Computed values

PBEsol run on Zn₂GaAl₃O₈ [Cm], +2% [010] uniaxial strain finished: volume = 10 Å³/atom
PBE+D3(BJ) run on demicheleite-(Br) (BiSBr), -1.2% [001] uniaxial strain finished: volume = 27 Å³/atom; vs experiment: unstrained BiSBr (Pnma): volume = 26.00 Å³/atom (diffraction)
r²SCAN run on RuAgO₃ [Fd3̄m] finished: computed band gap = 0.0 eV
MACE-MPA-0 (machine-learned potential) run on fluorite-type CoSi₂, (001) biaxial strain, ε_∥ = +1.6%, ε_⊥ = 0 finished: lowest optical phonon at the zone centre (negative if imaginary) = 290.7 cm⁻¹
rev-vdW-DF2 run on Li₂Mg₃F₈ [R3̄m] finished: computed smallest direct gap = 7.135 eV
PET-OMAD-S (machine-learned potential) run on SnPbSSe [R3m] finished: formation energy = -0.5 eV/atom
optB88-vdW run on AuGaSTe [Fmmm] finished: volume = 24 Å³/atom
PBE+U run on FeO [I-4m2] finished: largest spin moment on one atom = 3.347 μB; vs experiment: FeO (Fm-3m): ordered moment = 4.03 μB (for Fe, for the composition Fe₀.₉₉O, at 8 K, by neutron diffraction, on a powder)
PBE+rVV10L run on WMoSe₂Te₂ [P6̄m2] (remark: doubtful) finished: hole mass (harmonic mean over directions) = 0.984 m_e
LAK run on TiO2-II [Pbcn], +0.8% uniaxial strain along [001] finished: volume = 11 Å³/atom; vs experiment: unstrained TiO2 (P42/mnm): volume = 10.40 Å³/atom (diffraction)
GW (G0W0 from PBE) run on GaIn₂P₂As [P3m1] finished: computed band gap = 1.3 eV
PBE run on BiSbSeTe₂, two-dimensional crystal (remark: doubtful) finished: electron affinity = 4.5 eV
r²SCAN run on Sc₅Al₃N₈ [R3̄m] finished: mean electron effective mass = 0.36 m_e
PBE+D3(BJ) run on BiSbSe2Te [R3m], +2.4% biaxial strain in the (0001) plane finished: lowest optical phonon at the zone centre (negative if imaginary) = 48.69 cm⁻¹
PBE+U run on Li₈SnO₆ [P6₃cm] finished: hole mass (harmonic mean over directions) = 2.017 m_e
PBE run on PbSiO₃ [Pm3̄m], biaxially strained by +0.8% in the (111) plane finished: lowest optical phonon at the zone centre (negative if imaginary) = 84.85 cm⁻¹, mean electronic relative permittivity = 5.971, long-wavelength refractive index (mean over directions) = 2.443, birefringence (extraordinary less ordinary index) = 0.001; vs experiment: unstrained PbSiO3 (alamosite, P2/c): size of the birefringence = 0.021 (single crystal, at 589 nm); unstrained PbSiO3 (monoclinic): refractive index = 1.961 (at 589 nm, anisotropic crystal)
TPSS run on Zr3Si3N8 [P-6], +1.6% biaxial strain in the (0001) plane finished: computed band gap = 2.1 eV
PBE run on PbSi₂Ge₃ [Cm] finished: density = 5.272 g/cm³, mean distance to the nearest neighbour = 2.474 Å, lattice constant a = 7.175 Å, lattice constant b = 12.44 Å, lattice constant c = 7.204 Å, β of the conventional cell = 109.4 °
LDA run on In₃As₂Sb [P1], (010) biaxial strain, ε_∥ = +2.25%, ε_⊥ = 0 finished: energy relative to the unstrained cell = 11.57 meV/atom, mean in-plane stress, positive in tension = 2.633 GPa
MACE-MPA-0+D3(BJ) (machine-learned potential) run on MoSeTe [P63mc] finished: elastic constant C44 = 13.02 GPa, Poisson's ratio (Hill average) = 0.270
PBEsol run on MnSiN₂ [Pna2₁], biaxially strained by +2.4% in the (001) plane finished: largest spin moment on one atom = 3.575 μB, mean in-plane stress, positive in tension = 6.914 GPa
HSE06 run on ScAlN₂ [P3m1] finished: computed band gap = 4.5 eV
LDA run on B1 YS finished: formation energy = -2.3 eV/atom
PBE run on CuBiTeSe [Pmc21], +2% biaxial strain in the (100) plane finished: lattice constant a = 4.202 Å, lattice constant b = 4.457 Å, lattice constant c = 12.88 Å, density = 6.594 g/cm³, mean distance to the nearest neighbour = 2.549 Å, shortest distance from Bi to its first shell of neighbours = 2.714 Å
PBE run on LaAuO₂ [P6̄m2] finished: density = 8.156 g/cm³, mean distance to the nearest neighbour = 2.393 Å, lattice constant a = 4.251 Å, lattice constant c = 4.786 Å, mean distance from the Au site to its 5 nearest neighbours = 2.430 Å
PBEsol run on α-Zr [P6₃/mmc] (remark: without LO-TO splitting) finished: highest zone-center phonon frequency = 160 cm-1
PBEsol run on α-cristobalite-like CO₂ [P4₁2₁2] finished: mean electron effective mass = 0.91 m_e
HSE06@PBE run on Bi₂Se₂Te, two-dimensional crystal finished: ionization energy = 6.1 eV
PBEsol run on Ta₃Nb₂N₅ [Amm2] finished: formation energy = -1.4 eV/atom
PET-OMat-S (machine-learned potential) run on InGa₄Bi₅ [R3m] (remark: without LO-TO splitting) finished: highest zone-center phonon frequency = 170 cm-1
PET-OMAD-S (machine-learned potential) run on Mo₂Re₂ZnAl [Cm] finished: volume = 15 Å³/atom
PBE run on HfTi₃O₈ [Cm], pressure: 20 GPa finished: volume = 11 Å³/atom